crystal; symmetry; case; theory; volume [Å³ per atom]; measured
MgHfTeO6; P312; -; hybrid DFT (HSE06); 11.3; -
UBiCsO₆; Imma; -; hybrid DFT (HSE06); 18.4; -
GaCoMg₂Ge₂; P4̄m2; -; DFT (r2SCAN); 16.4; -
B2 TiCo; Pm-3m; no spin; DFT (r2SCAN); 12.8; -
Sn₂PbGeTe₄; Cm; -; r2SCAN+rVV10; 31.5; -
Al₂Ti₄CO; P3̄m1; -; DFT (r2SCAN); 13.4; -
BeS₂; Pa3̄; -; DFT (r2SCAN); 14.2; -
Zn₁₁SiSb₁₀; P1; -; DFT (r2SCAN); 23.8; -
ReRb₃O₅; P2₁/c; -; r2SCAN0; 21.8; -
MgNaP₇; P2₁3; -; r2SCAN+rVV10; 20.1; -
CuAlGe2N4; Pc; -; r2SCAN+rVV10; 10.9; -
Be₇Cu₄Ni; R3̄m; -; DFT (r2SCAN); 9.2; -
Fe₈K₅Te₁₀; I4/m; -; DFT (r2SCAN); 28.5; -
SnCdCu₄; F4̄3m; -; DFT (r2SCAN); 14.6; -
NbTaTiO₄N₂; P1̄; -; DFT (r2SCAN); 10.4; -
Re₂WB; Cmcm; -; DFT (r2SCAN); 12.6; -
CaY5P2S4; C2/m; -; DFT (r2SCAN); 22.0; -
BaS₃; P4̄2₁m; -; DFT (r2SCAN); 25.2; BaS3 (P21212): volume = 24.16 Å³/atom (diffraction)
ThPb₅K₃F₁₇; P1; -; DFT (r2SCAN); 16.5; -
HgI₂O₆; P2₁; -; r2SCAN+rVV10; 14.7; volume = 15.72 Å³/atom (diffraction)
Zn₂SrSb₂; P4/nmm; -; r2SCAN+rVV10; 25.1; Zn2SrSb2 (P-3m1): volume = 27.06 Å³/atom (diffraction)
CrNa₃F₆; P2₁/c; -; hybrid DFT (HSE06); 12.5; volume = 12.39 Å³/atom (diffraction)
Ba3GeO; P63/m; -; HSEsol; 29.9; -
B6C; R-3m; -; DFT (r2SCAN); 7.7; B6C (Cmcm): volume = 8.21 Å³/atom (diffraction)
Ca₃SiO; Pnma; -; DFT (r2SCAN); 20.8; volume = 20.98 Å³/atom (diffraction)
GaTa₃; Pm3̄n; -; DFT (r2SCAN); 17.1; -
TaIrO₄; I4₁md; -; r2SCANh; 11.3; -
Hf₄PbSr₃Ge₄O₂₀; P2; -; DFT (r2SCAN); 14.0; -
CuCsTe; P6₃/mmc; -; r2SCAN+rVV10; 32.9; -
BeCaGe; P6₃/mmc; -; DFT (r2SCAN); 19.4; -
BaB₆O₄N₄; Pmna; nonmagnetic calculation; hybrid DFT (HSE06); 11.5; -
Cu₃SiS₄; I4̄2m; -; DFT (r2SCAN); 17.4; -